Simulation summary

formula  symmetry  system  observed  method  mean atomic volume [A^3/atom]
monoclinic strontium aluminate (SrAl₂O₄)  C2  (010) in-plane biaxial strain of +1.5%  unstrained SrAl2O4 (P21): volume 13.71 Å³/atom (diffraction)  rigid-ion Morse (force field)  13.5
trigonal Hf1 Se6 Sn1 Zr1  P312  (0001) in-plane biaxial strain of -1%  -  PET-OMat-S+D3(BJ) (machine-learned potential)  24.6
C16 Zr₂Fe  -  -  volume 19.01 Å³/atom (diffraction)  HSE06 hybrid DFT  18.5
FrCs2I3Br6  C2/m  -  -  PET-MAD-S 1.6 (machine-learned potential)  40.2
cubic Hf1 P4 Ta3  Pm-3m  -  -  HSE06 hybrid DFT  16.3
AgPt  P4/mmm  1 + 1 superlattice  -  MS-B86bl  15.9
cubic cadmium(II) oxide (CdO)  Pm-3n  -  CdO (Fm-3m): volume 12.94 Å³/atom (diffraction)  r2SCAN meta-GGA  20.0
monoclinic Hf1 S1 Se1  P2/m  -  -  r²SCAN+rVV10  23.9
Sc4PSe3  Pm-3m  -1% biaxial strain in the (111) plane  -  DFT (PBEsol)  19.0
BeCdO2  I-42d  -  -  SOGGA  10.3
trigonal Ca2 S3 Y1  P-3m1  -3% [0001] uniaxial strain  -  r2SCAN meta-GGA  21.9
cubic O1 Sc3 Sn1  Pm-3m  -  -  MACE-MPA-0 (machine-learned potential)  18.2
monoclinic O2 S2 Sb4 Se1 Te1  Cm  -  -  r²SCAN+D3(BJ)  23.9
rhombohedral Al1 O2 Pd1  R-3m  -  -  DFT (PBEsol)  10.3
quicklime (CaO)  -  -1.5% [110] uniaxial strain  unstrained CaO (Fm-3m): volume 13.95 Å³/atom (298 K, diffraction)  DFT (PBEsol)  13.4
Pb2Sn2SeTe3  R3m  +1% biaxial strain in the (0001) plane  -  MACE-MPA-0 (machine-learned potential)  33.1
orthorhombic Mo1 Pt2 Si3 Zr3  Amm2  -  -  HSEsol  16.1
tolovkite (IrSbS)  -  -  IrSbS (Pca21): volume 18.23 Å³/atom (diffraction)  PET-MAD-S 1.6 (machine-learned potential)  18.8
monoclinic Al3 Bi1 In3 P5  Cm  -  -  r2SCAN meta-GGA  24.7
LiGaTe2  I4/mcm  -  -  BEEF-vdW  27.9
cubic niobium monoxide (NbO)  Pm-3m  under an applied pressure of 10 GPa  NbO (Pm-3m) at ambient pressure: volume 12.44 Å³/atom (diffraction)  PET-OMAD-S (machine-learned potential)  11.8
triclinic B2 Lu1 Y1  P-1  -  -  r2SCAN meta-GGA  17.5
rhombohedral As3 S6 Sc1  R3m  -  -  PET-OMAD-S+D3(BJ) (machine-learned potential)  19.0
hexagonal In1 N2 V4 Zn1  P-6m2  -  -  r2SCAN meta-GGA  12.3
monoclinic K3 Pb1 Se3  C2/m  -  -  WC  34.0
tetragonal Al6 Ir4 Nb1 Ta1  I4/mmm  -  -  r²SCAN+rVV10  14.4
rhombohedral Ga1 N1 Zr2  R-3m  -  -  HSE06 hybrid DFT  15.9
rhombohedral As2 Ga3 In1 Sb2  R3m  (11-20) in-plane biaxial strain of +1.5%  -  PET-OMat-S (machine-learned potential)  29.0
Pb3CdTe4  Pmmm  -1% biaxial strain in the (001) plane  -  DFT (PBEsol)  31.4
orthorhombic Ca2 Ga2 O5  Ima2  -  -  Hartree-Fock  12.2
tetragonal Al1 W1  P4/nmm  -  -  BLYP  16.1
cubic Au4 Ga3 Hf4 In1  P-43m  -  -  MACE-MPA-0 (machine-learned potential)  21.1